DFT results

rutile GeO$_2$ (space group P4$_2$/mnm), (001) in-plane biaxial strain of +1.5%
functional: GW (G0W0@PBE)
theoretical smallest direct gap: 2.903 eV
experimental value: unstrained GeO2 (rutile, P42/mnm): band gap 4.6 eV (single crystal, spectroscopic ellipsometry)

Li$_3$OBr (space group Pm$\bar{3}$m), at the lattice parameters of Li$_3$OCl
functional: SevenNet-0 (machine-learned potential)
lowest optical phonon at the zone centre (negative if imaginary): 179.1 cm⁻¹

BaTiO$_2$S (space group P4/mmm), at 5 GPa
functional: DFT (PBEsol)
change in volume: -3.686 %

alpha-SnO (space group P4/nmm)
functional: DFT-LDA
remark: without LO-TO splitting
highest zone-center phonon: 473 cm-1